optB86b-vdW predicts that Ni2PtAl3 (Cmmm) has a density of states within about 0.2 eV of the Fermi level of 0.393 states/eV per atom.
r2SCAN+D3(BJ) gives Sb2B3P4As (R3m) a formation energy of 0.1 eV/atom.
r2SCAN+D4 predicts that Hg3SSeTe (Cm) has a calculated band gap of 0.0 eV.
PET-OMAD-S (machine-learned potential) predicts that YScO4 (Cm) (at 9 GPa) has a lowest optical phonon at the zone centre (negative if imaginary) of 168.3 cm⁻¹.
PBEsol predicts that Mg3HfZr5 (Cm) has a formation energy of 0.0 eV/atom.
r²SCAN gives CdZnSnSe4 (I-4) (-1% biaxial strain in the (001) plane) a volume of 27 Å³/atom.
SOGGA predicts that ScGaAl2N4 (R3m) has an elastic constant C13 of 92.78 GPa, an elastic constant C33 of 377.9 GPa, an elastic constant C44 of 17.51 GPa and a Poisson's ratio (Hill average) of 0.367.
r²SCAN gives AgCr4NiS8 (F-43m) (remark: doubtful) a density of states within about 0.4 eV of the Fermi level of 0.314 states/eV per atom, a spin polarisation near the Fermi level of 74.55 %, a shear modulus (Hill average) of 34.63 GPa, a Young's modulus (Hill average) of 92.11 GPa, an elastic constant C11 of 125.5 GPa and an elastic constant C12 of 72.81 GPa.
PET-OMat-S (machine-learned potential) predicts that ordered Ga0.25Al0.75P0.75Sb0.25 (Cm) has a formation energy of -0.4 eV/atom.
PBEsol predicts that Ta2NbN3 (P63/mmc) has a resistivity at 300 K of 18 μΩ cm.
HSE06 gives Ba2PbSrO4 (Cmmm) a calculated band gap of 3.5 eV.
HSE06 predicts that La5YSnSiC2 (Immm) has a formation energy of -0.5 eV/atom.
SevenNet-l3i5 (machine-learned potential) predicts that Ca2ZrTiO6 (C2/m) has a formation energy of -3.2 eV/atom.
PBEsol predicts that PdIrGe (P63mc) has a bulk modulus of 189 GPa.
HSE06 predicts that silver(I) dicyanamide (AgC2N3) (Pnma) (-1% uniaxial strain along [001]) has a calculated smallest direct gap of 5.189 eV.
r2SCAN+D3(BJ) predicts that Cs3ReO4 (I-42m) has a lowest optical phonon at the zone centre (negative if imaginary) of 52.13 cm⁻¹, a mean electronic relative permittivity of 3.298, a long-wavelength refractive index (mean over directions) of 1.816 and a birefringence (extraordinary less ordinary index) of -0.039.
HSE06 gives ordered Ga0.25Al0.75As0.5Sb0.5 (P3m1) a volume of 26 Å³/atom.
r²SCAN gives MgMn6Se5Te2 (R3m) (remark: not the ground state) a magnetic moment of 2.1 μB/atom.
HSE06 predicts that Be2Mg3Se5 (R3m) has a volume of 22 Å³/atom.
r2SCANh gives CdHgS2 (Pmc21) a calculated band gap of 1.2 eV.
r²SCAN gives SrMg2CuGa (I4mm) a density of 3.867 g/cm³, a mean distance to the nearest neighbour of 2.747 Å, a lattice constant a of 4.473 Å, a lattice constant c of 11.57 Å and a mean distance from the Cu site to its 5 nearest neighbours of 2.688 Å.
PBEsol predicts that TiIr2 (Cmmm) has a longitudinal speed of sound in a polycrystal of 5.418 km/s, a transverse speed of sound in a polycrystal of 2.978 km/s and an elastic Debye temperature of 407.2 K.
In experiments on unstrained ZrCoBi (F-43m), the thermal conductivity is 9 W/(m K) (polycrystal, 295 K, less the electrons' part). PET-MAD-S 1.6 (machine-learned potential) gives ZrCoBi (F-43m) (-1% uniaxial strain along [110]) a mean lattice thermal conductivity at 300 K of 15.48 W/(m K) and a mean lattice thermal conductivity at 300 K with a single isotope of each element of 15.74 W/(m K).
HSE06+BSE gives ordered SrS0.5Se0.5 (R-3m) a refractive index at 589 nm with excitons of 2.458.